First-principles data

cesium rubidium magnesium chloride CsRbMg₂Cl₆ [Fm3̄m, No. 225] | PET-OMAD-S (machine-learned potential) | atomic volume: 25 Å³ per atom
strontium bismuth oxide Sr₄Bi₂O [I4/mmm, No. 139] | MACE-MPA-0 (machine-learned potential) | atomic volume: 32 Å³ per atom
orthorhombic InS [Pnnm] | DFT (LDA) | atomic volume: 22 Å³ per atom; vs lab value: volume = 23.29 Å³/atom (diffraction)
HfCuGe [P63/mmc] | PET-OMat-S (machine-learned potential) | atomic volume: 16 Å³ per atom